DFT results

Q: What does HSE06 give for K substituting for Ca in K2NiF4-type Ca2SiO4 [I4/mmm] (1 in 10) (remark: doubtful: a missing or small moment may come from starting with too little spin, or none)?
A: The calculated widest gap in the density of states around E<sub>F</sub> is 6.146 eV, the net μ<sub>spin</sub> per cell is 0.000 Bohr magnetons and the largest local spin magnetic moment μ<sub>spin</sub> is 0.000 Bohr magnetons.

Task: estimate the HSE06 result for tetragonal BiSeO [I4/mmm, No. 139].
Answer: calculated widest gap in the density of states around E<sub>F</sub> 1.067 eV and calculated ε(lowest unoccupied) − ε(highest occupied) 1.067 eV

Task: estimate the HSE06 result for Ge substituting for Ga (Ge<sub>Ga</sub>) in tetragonal SnGa<sub>2</sub>MgAs<sub>4</sub> [I-42m, No. 121] (1 of 8 replaced).
Answer: calculated widest gap in the density of states around E<sub>F</sub> 0.712 eV and calculated ε(lowest unoccupied) − ε(highest occupied) 0.000 eV

Task: estimate the PBEsol result for Na substituting for Ag (Na<sub>Ag</sub>) in trigonal AlAgS<sub>2</sub> [P3m1, No. 156] (with 11.1% sodium).
Answer: calculated widest gap in the density of states around E<sub>F</sub> 1.773 eV and calculated ε(lowest unoccupied) − ε(highest occupied) 1.773 eV
In the lab, undoped AlAgS2 (I-42d) shows a band gap of 3.13 eV (single crystal, room-temperature gap).

Task: estimate the PBEsol0 result for a neutral P vacancy defect (Vac<sub>P</sub>) (site 4 of 4) in monoclinic Al<sub>7</sub>GaN<sub>4</sub>P<sub>4</sub> [Cm, No. 8] (48 atoms per supercell).
Answer: calculated widest gap in the density of states around E<sub>F</sub> 0.957 eV, calculated ε(lowest unoccupied) − ε(highest occupied) 0.957 eV, net μ<sub>spin</sub> per cell 1 Bohr magnetons and largest local spin magnetic moment μ<sub>spin</sub> 0.155 Bohr magnetons

Q: What does DSH+SOC give for trigonal SnHf<sub>2</sub>S<sub>4</sub>Se<sub>2</sub> [P3m1, No. 156]?
A: The calculated widest gap in the density of states around E<sub>F</sub> is 1.406 eV and the calculated ε(lowest unoccupied) − ε(highest occupied) is 1.406 eV.

Q: What does r²SCAN give for Ge substituting for O (Ge<sub>O</sub>) in monoclinic WBaO<sub>4</sub> [C2/c, No. 15] (1 of 16 replaced) (remark: doubtful: the cells may differ in a second way, such as a distortion that only some of them made, so their differences needn't come from the stated change)?
A: The calculated widest gap in the density of states around E<sub>F</sub> is 1.601 eV and the calculated ε(lowest unoccupied) − ε(highest occupied) is 1.190 eV.

Task: estimate the HSE06 result for Se substituting for I in Cs2ScTlI6 [R-3] (1 in 18).
Answer: calculated widest gap in the density of states around E<sub>F</sub> 1.641 eV, calculated ε(lowest unoccupied) − ε(highest occupied) 1.232 eV, net μ<sub>spin</sub> per cell 1 Bohr magnetons and largest local spin magnetic moment μ<sub>spin</sub> 0.387 Bohr magnetons

Task: estimate the HSE06 result for triclinic ZrSrP<sub>2</sub>O<sub>8</sub> [P-1, No. 2].
Answer: calculated widest gap in the density of states around E<sub>F</sub> 6.127 eV and calculated ε(lowest unoccupied) − ε(highest occupied) 6.127 eV

Task: estimate the r²SCANh result for Sb substituting for S in zinc-blende BeS [F-43m] (1 in 27).
Answer: calculated widest gap in the density of states around E<sub>F</sub> 2.169 eV, calculated ε(lowest unoccupied) − ε(highest occupied) 0.000 eV, net μ<sub>spin</sub> per cell 1 Bohr magnetons and largest local spin magnetic moment μ<sub>spin</sub> 0.435 Bohr magnetons
In the lab, undoped BeS (F-43m) shows a band gap of 5.5 eV.

Q: What does HSE06 give for scrutinyite (PbO<sub>2</sub>)?
A: The calculated widest gap in the density of states around E<sub>F</sub> is 0.224 eV and the calculated ε(lowest unoccupied) − ε(highest occupied) is 0.224 eV.
Experimentally, PbO2 (β, P42/mnm) has an optical gap of 1.7 eV.

Task: estimate the N12-SX result for Se substituting for S (Se<sub>S</sub>) (site 2 of 2) in orthorhombic HgCdS<sub>2</sub> [Pna2<sub>1</sub>, No. 33] (1 of 16 replaced).
Answer: calculated widest gap in the density of states around E<sub>F</sub> 1.368 eV and calculated ε(lowest unoccupied) − ε(highest occupied) 1.368 eV

Q: What does HSE06 give for Tl substituting for In in BiInO3 [Pnma] (25% Tl)?
A: The calculated widest gap in the density of states around E<sub>F</sub> is 2.973 eV and the calculated ε(lowest unoccupied) − ε(highest occupied) is 2.973 eV.

Q: What does HSE06 give for Cr substituting for Sn (Cr<sub>Sn</sub>) (site 1 of 2) in rhombohedral SnS<sub>2</sub> [R-3m, No. 166] (1 of 12 replaced)?
A: The calculated widest gap in the density of states around E<sub>F</sub> is 1.290 eV, the calculated ε(lowest unoccupied) − ε(highest occupied) is 0.225 eV, the net μ<sub>spin</sub> per cell is 2 Bohr magnetons and the largest local spin magnetic moment μ<sub>spin</sub> is 3.008 Bohr magnetons.
Experimentally, undoped SnS2 (P-3m1) has a band gap of 2.34 eV (indirect absorption edge at 5-300 K).

Q: What does DD-r²SCANH give for K2PdO2 [Cmc21]?
A: The calculated widest gap in the density of states around E<sub>F</sub> is 4.337 eV and the calculated ε(lowest unoccupied) − ε(highest occupied) is 4.337 eV.

Task: estimate the SCAN result for tetragonal HgCdMg<sub>2</sub>Se<sub>4</sub> [I-42m, No. 121].
Answer: calculated widest gap in the density of states around E<sub>F</sub> 1.383 eV and calculated ε(lowest unoccupied) − ε(highest occupied) 1.383 eV

Task: estimate the rev-vdW-DF2 result for Ge substituting for P in TaPO5 [P4/nmm] (1 in 8).
Answer: calculated widest gap in the density of states around E<sub>F</sub> 3.855 eV and calculated ε(lowest unoccupied) − ε(highest occupied) 0.000 eV

Task: estimate the HSE06 result for S substituting for I (S<sub>I</sub>) (site 2 of 2) in orthorhombic GaNa<sub>2</sub>I<sub>3</sub> [Immm, No. 71] (1 of 27 replaced).
Answer: calculated widest gap in the density of states around E<sub>F</sub> 2.423 eV, net μ<sub>spin</sub> per cell 1 Bohr magnetons and largest local spin magnetic moment μ<sub>spin</sub> 0.154 Bohr magnetons

Q: What does r²SCAN give for a neutral Sn-on-Ge antisite (site 5 of 5) in SnSi4Ge5 [Imm2] (30-atom cell)?
A: The calculated widest gap in the density of states around E<sub>F</sub> is 0.455 eV and the calculated ε(lowest unoccupied) − ε(highest occupied) is 0.455 eV.

Task: estimate the HSE06@PBE result for Se substituting for Te (site 2 of 4) in Cd5STe4 [Cm] (1 in 12).
Answer: calculated widest gap in the density of states around E<sub>F</sub> 0.949 eV and calculated ε(lowest unoccupied) − ε(highest occupied) 0.949 eV

Task: estimate the HSE06 result for a neutral Ga vacancy defect (Vac<sub>Ga</sub>) in triclinic GaBa<sub>2</sub>AsO [P-1, No. 2] (30 atoms per supercell).
Answer: calculated widest gap in the density of states around E<sub>F</sub> 0.463 eV and calculated ε(lowest unoccupied) − ε(highest occupied) 0.000 eV

Q: What does HSE06 give for Sn substituting for Al in YAlO3 [Pnma] (1 in 8)?
A: The calculated widest gap in the density of states around E<sub>F</sub> is 4.582 eV, the calculated ε(lowest unoccupied) − ε(highest occupied) is 1.192 eV, the net μ<sub>spin</sub> per cell is 1 Bohr magnetons and the largest local spin magnetic moment μ<sub>spin</sub> is 0.401 Bohr magnetons.

Task: estimate the HSE06 result for a neutral Cl vacancy defect (Vac<sub>Cl</sub>) (site 1 of 2) in orthorhombic ZnBaCl<sub>4</sub> [Pbcn, No. 60] (24 atoms per supercell).
Answer: calculated widest gap in the density of states around E<sub>F</sub> 3.070 eV, calculated ε(lowest unoccupied) − ε(highest occupied) 1.600 eV, net μ<sub>spin</sub> per cell 1 Bohr magnetons and largest local spin magnetic moment μ<sub>spin</sub> 0.225 Bohr magnetons

Q: What does HSE06 give for Zn5S2Se3 [Cm]?
A: The calculated widest gap in the density of states around E<sub>F</sub> is 2.644 eV and the calculated ε(lowest unoccupied) − ε(highest occupied) is 2.644 eV.
As measured, ZnS0.4Se0.6 (alloy, F-43m) has a band gap of 2.83 eV (film, optical transmittance).